Calculated properties

r2SCAN+rVV10 run on Dy₅Sb₃ in #193 (remark: metallic, and in good metals electrons carry most of the heat) finished: bulk over shear modulus = 1.75, longitudinal sound speed = 3.82 km/s, transverse sound speed = 2.17 km/s, mean sound speed = 2.42 km/s, Debye temperature = 240 K, minimum lattice thermal conductivity = 0.51 W/(m K)
r2SCAN run on open-framework elemental silicon (Si24) finished: bulk over shear modulus = 1.61, longitudinal sound speed = 8.47 km/s, transverse sound speed = 4.93 km/s, mean sound speed = 5.47 km/s, Debye temperature = 584 K, minimum lattice thermal conductivity = 1.3 W/(m K); vs experiment: Si (Fd-3m): longitudinal speed of sound = 8.43 km/s, transverse speed of sound = 5.4 km/s, Debye temperature = 645 K (compiled low-temperature limit)